Computed values

α-TiNI (Pmmn) by optB86b-vdW => average volume per atom 20.8 Å3/atom [experiment: volume = 20.68 Å³/atom (diffraction)]
CdZrTeO6 (P312) by r2SCAN => average volume per atom 13.2 Å3/atom
Pb6ThY (Fm-3m) by r2SCAN => average volume per atom 29.1 Å3/atom
YLa (P4/mmm) by r2SCAN => average volume per atom 35.9 Å3/atom